Q: What does rVV10+U give for the (010) surface plane of TiSiN2O [#9] (11.6 Å thick) (remark: doubtful: it includes the strain energy of another functional's geometry)?
A: The surface energy is 1.72 J/m².

Q: What does rVV10 give for a 2D sheet of TiSn2S4Se2 [#8] (1 layer thick) (remark: doubtful)?
A: The electron affinity is 5.86 eV.

Task: estimate the GGA-PBE result for a sheet of InGa2Al3Te6.
Answer: mean distance to the nearest neighbour 2.631 Å, height between the outermost atoms 5.148 Å, lattice constant a 7.210 Å, mean distance from Ga to its 4 nearest neighbours 2.649 Å and mean distance from In to its 4 nearest neighbours 2.812 Å

Q: What does r²SCAN give for the (11-20) surface of MoTiC2 [P-6m2] (7.1 Å film)?
A: The surface energy is 2.30 J/m².

Task: estimate the PET-OMat-S (machine-learned potential) result for a substitutional Sc impurity at the La site (Sc_La) in KLaHf2O6 (potassium lanthanum hafnium oxide) [#121] (1/4 substitution).
Answer: substitution energy 1.14 eV

Task: estimate the GGA-PBEsol result for a substitutional Cd impurity at the Ga site (Cd_Ga) in Be4ReGa intermetallic [#216] (1/4 substitution).
Answer: lattice constant a 6.217 Å and mean distance from the doped site to its 16 nearest neighbours 2.650 Å

Q: What does PBE+D3(BJ) give for a 2D sheet of HfSSe [#156] (N = 4 layers)?
A: The cleavage energy is 0.44 J/m².

Task: estimate the GGA-PBEsol result for the (110) surface plane of titanium monosilicide [#225] (7.1 Å thick).
Answer: work function 4.51 eV

Q: What does HSE06@PBE give for a 2D sheet of ordered In0.5Ga0.5Se [#164] (N = 2 layers)?
A: The electron affinity is 4.13 eV.

Q: What does GGA-PBEsol give for the (110) surface plane of AlScGaN3 (aluminum scandium gallium nitride) [#107] (6.5 Å thick)?
A: The computed smallest direct gap is 1.519 eV.

Q: What does optB88-vdW give for the (11-20) surface plane of delafossite copper gallium oxide (5.9 Å thick)?
A: The ionization energy is 5.03 eV.

Q: What does PBE+D4 give for a neutral Cl vacancy in a sheet of CdCl2 (under +0.8% of biaxial strain in its plane, 36-atom cell) (remark: doubtful)?
A: The electron affinity is 4.76 eV.

Task: estimate the PET-MAD-S 1.6 (machine-learned potential) result for TiW2 intermetallic [#69].
Answer: volume 16.1 Å³ per atom

Task: estimate the WC result for xenotime YPO4 [I41/amd].
Answer: computed band gap 5.83 eV
In the lab, it shows an optical gap of 8.55 eV (powder, 7 K, exciton peak in VUV luminescence excitation spectrum).

Task: estimate the r²SCAN result for a neutral O interstitial (O_i) in MgCd2Hg3S6 (magnesium cadmium mercury sulfide) [#8] (cell size N_atoms = 36).
Answer: largest shift of a host atom 0.542 Å

Q: What does GGA-PBEsol give for a (10-10)-oriented slab of molybdenum phosphide (slab thickness of about 8 Å)?
A: The density of states within about 0.2 eV of the Fermi level is 0.657 states/eV per atom.

Task: estimate the PBE+D3(BJ) result for the (11-20) surface plane of CdSnSbBi [#160] (9.4 Å thick) (remark: doubtful: it includes the strain energy of another functional's geometry).
Answer: surface energy 0.53 J/m²

Task: estimate the GGA-PBE result for RuIrW2O10 (ruthenium iridium tungsten oxide) [#8].
Answer: formation energy -1.49 eV per atom

Q: What does SCAN give for the (010) surface plane of Si2GeN4 [#11] (7.4 Å thick)?
A: The electron affinity is 4.78 eV.

Task: estimate the GGA-PBE result for the (100) surface plane of LiAl3 intermetallic [#139] (10.1 Å thick).
Answer: density of states within about 0.2 eV of the Fermi level 0.397 states/eV per atom

Task: estimate the r²SCAN result for a (110)-oriented slab of cobalt (thickness ≈ 8 Å, Ni substituted for the outermost Co).
Answer: density of states within about 0.2 eV of the Fermi level 0.987 states/eV per atom, spin polarisation near the Fermi level -67.03 % and largest spin moment on one atom 1.976 μB

Task: estimate the rSCAN result for ordered Sn0.25Ge0.25Si0.5O2 [#1].
Answer: formation energy -2.33 eV per atom

Task: estimate the GGA-PBEsol result for a neutral H interstitial (H_i) in Ru11Rh intermetallic [#38] (ruthenium-rich, 36 atoms/cell).
Answer: formation energy 0.12 eV

Q: What does DFT-LDA give for the neutral Ga self-interstitial (Ga_i) in lacunar spinel GaNb4Se8 (26-atom supercell, elemental reference states) (remark: doubtful: it includes the strain energy of another functional's geometry)?
A: The formation energy is 1.16 eV.